Task: estimate the vdW-DF result for orthorhombic TiIr2 [Cmmm].
Answer: average volume per atom 15.2 A^3/atom

Q: What does GGA-PBEsol give for In4NPAs2 [Amm2]?
A: The average volume per atom is 23.9 A^3/atom.

Task: estimate the HSE06 hybrid DFT result for SrPtSn [P4/nmm].
Answer: average volume per atom 27.2 A^3/atom
Experimentally, SrPtSn (Pnma) has a volume of 23.97 Å³/atom (diffraction).

Task: estimate the PET-OMAD-S (machine-learned potential) result for orthorhombic K4Cu3Ag [Pmm2].
Answer: average volume per atom 31.6 A^3/atom

Q: What does GGA-PBEsol give for B2PSb [R3m] (+3% biaxial strain in the (0001) plane)?
A: The average volume per atom is 15.4 A^3/atom.

Q: What does DFT-LDA give for cubic Ni2AgSb [Fm-3m]?
A: The average volume per atom is 13.8 A^3/atom.

Q: What does EAM (force field) give for orthorhombic Ag4Al [Immm] (pressure: 5 GPa)?
A: The average volume per atom is 16.2 A^3/atom.

Q: What does DFT-LDA give for cubic HfZrMoAu [F-43m]?
A: The average volume per atom is 17.9 A^3/atom.

Task: estimate the HSE06 hybrid DFT result for tetragonal Na2HgSiTe4 [I-42m].
Answer: average volume per atom 35.6 A^3/atom

Q: What does r²SCAN+rVV10 give for monoclinic Cu2SiS3 [Cc]?
A: The average volume per atom is 17.2 A^3/atom.

Task: estimate the r2SCAN meta-GGA result for half-Heusler ZrRuTe.
Answer: average volume per atom 20.8 A^3/atom

Task: estimate the optB88-vdW result for MgSc3O [Pm-3m].
Answer: average volume per atom 18.0 A^3/atom